r²SCAN gives Ca3Ag2Zn(110) surface (space group P4/mmm, tetragonal) (7.7 Å slab) a surface energy per unit area of 0.7 J/m².
HSE predicts that VCo4Al5(110) surface (space group P4/mmm, tetragonal) (7.9 Å slab) has a theoretical bandgap of 0.0 eV.
r2SCAN+rVV10 gives the (11-20) surface of Cu2FeAlO4 (space group P-3m1) (7.0 Å film) an electron affinity of 4.4 eV.
vdW-DF2 predicts that Y3AlO (space group R-3m) has a DOS within ~0.4 eV of E_F of 0.668 states/eV per atom.
PET-OMAD-S (machine-learned potential) predicts that Sr5Ga2 (space group C2/c, monoclinic) has a B_0 of 19 GPa.
GW (G₀W₀@r2SCAN) predicts that an iron-on-zinc substitution (site 3 of 4) in Zn6SSe5 (space group Pmm2, orthorhombic) (1-in-24 replacement) has a theoretical E_gap (HOMO-LUMO) of 1.139 eV.
PET-OMat-S (machine-learned potential) predicts that As substituting for Te in Rb2KTeH (space group P4/mmm) (1 in 8) has a ΔE_sub of 2.5 eV.
DFT-LDA gives Cd2SiGePAs3 (space group P1, triclinic) a CBM effective mass of 0.04 m₀.
HSE predicts that a lanthanum-on-strontium substitution in SrGeOSe2 (space group P2_12_12_1, orthorhombic) (1-in-8 replacement) has a ΔE_sub of 0.6 eV.
r²SCAN predicts that a neutral zinc vacancy in Mg3CdZn2O6 (space group C222, orthorhombic) (supercell size: 48 atoms) has an avg. 1NN radial relaxation around the defect (+ outward, − inward) of 0.284 Å and a greatest distance moved by any host atom of 0.304 Å.
MS-PBEl predicts that Ba2O (space group P4/nmm) has a DOS within ~0.2 eV of E_F of 0.571 states/eV per atom.
OFR2 gives La3Al4Ge2 (space group C2/m) a DOS within ~0.4 eV of E_F of 0.382 states/eV per atom.
OFR2 gives a tungsten-on-scandium substitution in Sc3RuGa3Ge2 (space group P31m, trigonal) (1-in-9 replacement) a DOS within ~0.4 eV of E_F of 0.330 states/eV per atom.
r²SCAN gives a (010)-cut slab of Ca2PtP (approximately 9 Å thick, indexed in the ordered unit cell, with Sr on the outermost Ca sites) an E_vac − E_F of 2.7 eV.
r2SCAN+SOC gives Zn substituting for Au (next to 10 Mg) in Mg5Au3 (space group I4/mcm) (16.7% Zn) (remark: doubtful) a DOS within ~0.4 eV of E_F of 0.232 states/eV per atom.
As measured, LiMgPdSn (F-43m) has a = 6.412 Å (powder X-ray diffraction). r²SCAN gives LiMgPdSn (space group F-43m) a cell parameter a of 6.456 Å, a calculated density of 6.327 g/cm^3, an avg. NN distance r_NN of 2.796 Å and a minimum interatomic distance of 2.796 Å.
rMS-RPBEl predicts that a (110)-cut slab of HfPtNiIn (~9 Å thick, outermost In replaced by Cd) has a DOS within ~0.2 eV of E_F of 0.533 states/eV per atom.
MS-PBEl gives SrRhSn(100) surface (space group P4/nmm, tetragonal) (9.0 Å slab) a DOS within ~0.2 eV of E_F of 0.504 states/eV per atom.
HSE gives a 2D sheet of In2PbF4 an electron affinity of 2.2 eV.
GGA-PBEsol predicts that the (11-20) surface of NiCu5 (space group P-3m1) (6.3 Å film) has a DOS within ~0.2 eV of E_F of 0.548 states/eV per atom, a DOS spin polarization near E_F of -21.54 % and a largest on-site spin moment of 0.405 Bohr magnetons.
r²SCAN predicts that a neutral fluorine vacancy in CoIrF6 (space group R-3, rhombohedral) (supercell size: 32 atoms) has a DOS within ~0.4 eV of E_F of 0.500 states/eV per atom, a DOS spin polarization near E_F of -66.86 %, a total spin moment per cell of 15 Bohr magnetons and a largest on-site spin moment of 2.832 Bohr magnetons.
GGA-PBEsol predicts that Zn substituting for Al (next to 6 Al, 2 Nb, 2 Ti and 2 W) in TiNbWAl5 (space group P4/mmm) (1 in 20) has a ΔE_sub of 0.2 eV.
GGA-PBEsol gives Sc3AgIn2 (space group P4/mmm, tetragonal) a DOS within ~0.2 eV of E_F of 0.843 states/eV per atom, a modulus of rigidity (Hill average) of 33.77 GPa, an aggregate Young's modulus Y (VRH) of 88.67 GPa, a C11 of 99.89 GPa, a C12 of 62.65 GPa and a C13 of 72.16 GPa.
GGA-PBEsol predicts that KAgReBrCl5 (space group P1) (remark: doubtful) has a directional harmonic mean hole mass ⟨1/m_h*⟩⁻¹ of 2.400 m₀.
PBEsol+DMFT gives WFeIr2(100) surface (space group I4/mmm, tetragonal) (3.8 Å slab) a largest long-lived d-shell local moment in the paramagnetic state of 2.208 Bohr magnetons and a largest instantaneous d-shell magnetic moment of 2.577 Bohr magnetons.
As measured, NaLuO2 (R-3m) has a = 3.322, c = 16.495 Å. HSE gives NaLuO2 (space group R-3m) a cell parameter a of 3.330 Å, a c of 16.53 Å, a calculated density of 7.219 g/cm^3, an avg. NN distance r_NN of 2.307 Å and a minimum interatomic distance of 2.243 Å.
HSE predicts that TlAsSe3 (space group P21) has a theoretical largest gap near E_F of 1.744 eV and a theoretical E_gap (HOMO-LUMO) of 1.744 eV.
r²SCAN predicts that a gallium-on-iron substitution (site 1 of 3) in Fe2PtPd (space group P2/m, monoclinic) (1-in-16 replacement) has a DOS within ~0.4 eV of E_F of 0.579 states/eV per atom, a DOS spin polarization near E_F of -55.09 %, a total spin moment per cell of 52.28 Bohr magnetons and a largest on-site spin moment of 3.204 Bohr magnetons.
HSE predicts that Fe8Si(100) surface (space group I4/mmm, tetragonal) (10.9 Å slab) has a DOS within ~0.2 eV of E_F of 0.365 states/eV per atom, a DOS spin polarization near E_F of -42.91 % and a largest on-site spin moment of 3.299 Bohr magnetons.
HSE06+D3(BJ) predicts that Ge substituting for S in orthorhombic SiS2 (space group Ibam) (1 in 24) has a ΔE_sub of 3.0 eV.
r²SCAN predicts that Ga substituting for V in Ni3V2O8 (space group Cmce) (1 in 4) has a total spin moment per cell of 10 Bohr magnetons and a largest on-site spin moment of 1.616 Bohr magnetons.
GGA-PBEsol predicts that the neutral copper self-interstitial in MoCu3Te4 (space group P-43m, cubic) (supercell size: 32 atoms) has a DOS within ~0.4 eV of E_F of 0.654 states/eV per atom.